First-principles data

Crystal & Symmetry & System & Theory & K$_0$ [GPa] & measured \\
\hline
Na$_3$ClBr$_2$ & P$\bar{3}$m1 & - & DFT (r2SCAN) & 24 & - \\
ZrPd & P4/nmm & - & DFT (r2SCAN) & 130 & - \\
MoCo & Pnma & - & DFT-PBEsol & 279 & - \\
Nb$_2$Ti$_3$Si$_4$ & P2$_1$/c & - & PET-OMAD-S (machine-learned potential) & 158 & - \\
CaGa$_2$Bi$_2$ & P6$_3$/mmc & - & DFT-PBEsol & 41 & - \\
CuMn$_2$NbO$_6$ & R3 & - & DFT (r2SCAN) & 122 & - \\
alpha-cristobalite silica & - & - & rev-vdW-DF2 & 23 & bulk modulus 16.4 GPa (single crystal, Brillouin scattering) \\
CuCd2AlTe4 & I-42m & - & PET-MAD-S 1.6 (machine-learned potential) & 45 & - \\
Ca$_2$ScAg$_4$Ge$_3$ & P$\bar{4}$m2 & - & MACE-MPA-0 (machine-learned potential) & 57 & - \\
Ge$_2$SeTe & P4/mmm & - & DFT-PBEsol & 52 & Ge2SeTe (alloy, R3m): bulk modulus 43 GPa (synchrotron powder XRD in a diamond anvil cell) \\
Co$_4$Cu & R$\bar{3}$m & - & MACE-MPA-0 (machine-learned potential) & 187 & - \\
CaAuZn$_2$Ga & I4mm & lattice fixed to that of SrAuZn$_2$Ga & PET-OMat-S (machine-learned potential) & 49 & - \\
Hg5ZnS3Se3 & P3m1 & - & Stillinger-Weber (force field) & 63 & - \\
NbAg$_4$ & C2/m & - & DFT-PBEsol & 143 & - \\
CaNiPH & P6$_3$mc & - & MACE-MPA-0 (machine-learned potential) & 76 & - \\
Co2N & Pbcn & - & SevenNet-l3i5 (machine-learned potential) & 228 & - \\
BaAgCrTe3 & P21/m & spins ferromagnetic & DFT-PBEsol & 41 & - \\
CaCoGe & P4/nmm & - & HSE12s & 60 & - \\
NiCuAl$_2$ & P4/mmm & - & PET-OMat-S (machine-learned potential) & 137 & - \\
HfTiO$_4$ (hafnium titanate) & Cmmm & - & DFT (r2SCAN) & 236 & HfTiO4 (columbite-type (alpha-PbO2), disordered cations, Pbcn): bulk modulus 147 GPa (ceramic, 300 K, high-pressure x-ray diffraction) \\
NbCd$_3$ & Pm$\bar{3}$m & - & DFT (r2SCAN) & 105 & - \\
HfPdCoGa & F$\bar{4}$3m & - & hybrid DFT (HSE06) & 156 & - \\
Mg$_2$YbWO$_6$ & R3 & - & SevenNet-0 (machine-learned potential) & 135 & - \\
BaPb$_2$Te$_3$ & P$\bar{3}$m1 & - & DFT (LDA) & 44 & - \\